Task: estimate the r2SCAN+rVV10 result for W₂SeS₃ [P6̄m2, No. 187].
Answer: bulk modulus divided by modulus of rigidity 1.39, longitudinal sound velocity 3.78 km s⁻¹, shear-wave speed cs 2.29 km s⁻¹, average sound velocity 2.53 km s⁻¹, Debye temperature 283 K and minimum lattice thermal conductivity 0.66 W/(m K)

Q: What does r²SCAN give for PbCrPa₂O₈ [Cmmm, No. 65]?
A: The C44 is 37.4 GPa, the C55 is 64.7 GPa and the C66 is 23.4 GPa.

Task: estimate the r²SCAN result for ErYO₂Te [P2₁/m, No. 11].
Answer: Bader volume averaged over Er sites 14.4 Å^3, Bader volume averaged over Y sites 13.9 Å^3, Bader volume averaged over O sites 13.9 Å^3 and Bader volume averaged over Te sites 43.9 Å^3

Q: What does r²SCAN give for La₃NiAg [C2/m, No. 12]?
A: The plasma frequency ωp is 2.23 eV, the rms electron group velocity at EF is 2.64 ×10⁵ m/s, the figure of merit ρ0λ is 28.2 ×10⁻¹⁶ Ω m², the minimum plasma energy ħω_p is 2.00 eV, the maximum Drude plasma frequency is 2.52 eV and the figure of merit ρλ along the optimal transport axis is 22.3 ×10⁻¹⁶ Ω m².

Q: What does r²SCAN give for Sc₅Mg₄Hf [P4/mmm, No. 123]?
A: The electric field gradient Vzz at Hf is 9.49 ×10²¹ V/m², the (Vxx − Vyy)/Vzz at the Hf site is 0.00, the Hf NQCC (absolute value) is 773 MHz and the highest Hf NQR frequency is 166 MHz.

Task: estimate the r²SCAN result for SrRhIrSn2 [P4/nmm].
Answer: mean Bader charge on strontium atoms 1.42 e, mean Bader charge on rhodium atoms -1.12 e, mean Bader charge on iridium atoms -1.01 e and mean Bader charge on tin atoms 0.36 e

Task: estimate the HSE06 result for TlV₂(P₂O₇)₂ [P1̄, No. 2].
Answer: computed minimum direct band gap 1.61 eV and computed band gap with SOC 1.60 eV

Task: estimate the r2SCAN+U shifted to the HSE06 gap result for LiMnCrO4 [Imma].
Answer: real part of the refractive index for E ∥ a at 589 nm 2.35, refractive index nb at 589 nm 2.25 and nc(589 nm) 2.36

Q: What does r2SCAN+rVV10 shifted to the HSE06 gap give for CsAlP₂Se₃S₄ [C2, No. 5]?
A: The refractive index in the long-wavelength limit is 2.26, the clamped-ion dielectric permittivity ε(∞) is 5.11, the index of refraction n for 589 nm light is 2.38, the double refraction at long wavelengths is 0.195, the Δn(589 nm) is 0.257 and the reciprocal dispersive power is 13.

Task: estimate the r2SCAN+rVV10 result for Ba2Ca2BiSbO [I4mm].
Answer: Bader volume averaged over Ba sites 30.0 Å^3, Bader volume averaged over Ca sites 14.2 Å^3, Bader volume averaged over Bi sites 54.4 Å^3, Bader volume averaged over Sb sites 53.1 Å^3 and Bader volume averaged over O sites 17.7 Å^3

Q: What does r2SCAN+rVV10 give for WMo₂Se₆ [P6̄m2, No. 187]?
A: The band gap pressure coefficient is -92.5 meV/GPa, the computed band-gap deformation potential dE_g/d ln V is 3.20 eV, the computed hydrostatic deformation potential of the lowest direct gap (dE/d ln V) is -1.21 eV and the bulk modulus is 34.6 GPa.

Task: estimate the r²SCAN result for Mo₂IrPt [Pmmm, No. 47].
Answer: per-atom electron population of the occupied Mo(4d) states 5.2, molybdenum 4d band centre (filled states only, Fermi level at zero) -3.13 eV, per-atom electron population of the occupied Ir(5d) states 7.8, iridium 5d band centre (filled states only, Fermi level at zero) -3.80 eV, per-atom electron population of the occupied Pt(5d) states 8.8 and platinum 5d band centre (filled states only, Fermi level at zero) -4.46 eV

Q: What does HSE06 give for IrI3 [C2/m]?
A: The computed electronic band gap is 2.24 eV.
When it is measured, the band gap is 1.49 eV (powder, 295 K, diffuse reflectance).

Task: estimate the r2SCAN+rVV10 result for Cs2SnS4 [C2/m].
Answer: electron effective mass m* 0.90 m₀

Task: estimate the r2SCAN+rVV10 result for Ac₆CrSi₂S₁₄ [P1, No. 1].
Answer: absolute value of the spin moment μS at the Cr site (SOC included) 3.42 Bohr magnetons

Task: estimate the r2SCAN+U result for sillenite Bi₁₂CrO₂₀.
Answer: per-atom electron population of the occupied Bi(6s) states 1.7, normalized first moment of the occupied Bi 6s projected density of states about the VBM -9.39 eV, per-atom electron population of the occupied Bi(6p) states 1.4, normalized first moment of the occupied Bi 6p projected density of states about the VBM -4.61 eV, per-atom electron population of the occupied Cr(3d) states 4.0 and normalized first moment of the occupied Cr 3d projected density of states about the VBM -3.44 eV

Q: What does r²SCAN give for SrIrPdGa₂ [P4/nmm, No. 129]?
A: The formation energy is -0.70 eV per atom.

Task: estimate the r2SCAN+rVV10 result for Ag₂MnGeSe₄ [Pmn2₁, No. 31].
Answer: Bader volume averaged over Ag sites 23.2 Å^3, Bader volume averaged over Mn sites 15.4 Å^3, Bader volume averaged over Ge sites 15.8 Å^3 and Bader volume averaged over Se sites 30.6 Å^3

Task: estimate the r2SCAN+rVV10 result for Y6PtSb2 [P-62m].
Answer: Pt magnetic moment 0.10 Bohr magnetons

Task: estimate the r²SCAN result for CrMnFeGe [F4̄3m, No. 216].
Answer: per-atom electron population of the occupied Ge(4s) states 1.4, germanium 4s band centre (filled states only, Fermi level at zero) -9.83 eV, per-atom electron population of the occupied Ge(4p) states 3.3 and germanium 4p band centre (filled states only, Fermi level at zero) -4.20 eV

Q: What does r²SCAN give for NiPdSn₄ [P4/mmm, No. 123]?
A: The absorption cross section per unit volume of a small sphere in water from 400 to 700 nm is 13 μm²/μm³ and the absorption cross section per unit volume of a small sphere in water from 700 to 1350 nm is 5.0 μm²/μm³.

Task: estimate the r²SCAN result for Ba2RhPt3Ge4 [P-4m2].
Answer: V/N 20.7 Å3/atom

Q: What does r²SCAN give for YBO₃ [Ama2, No. 40]?
A: The electric field gradient Vzz at Y is -11.1 ×10²¹ V/m², the (Vxx − Vyy)/Vzz at the Y site is 0.91, the electric field gradient Vzz at B is 2.72 ×10²¹ V/m², the (Vxx − Vyy)/Vzz at the B site is 0.03, the B NQCC (absolute value) is 2.67 MHz and the highest B NQR frequency is 1.33 MHz.

Q: What does r²SCAN give for TiNiAl₂ [P4/mmm, No. 123]?
A: The Bader volume averaged over Ti sites is 10.9 Å^3, the Bader volume averaged over Ni sites is 18.3 Å^3 and the Bader volume averaged over Al sites is 13.4 Å^3.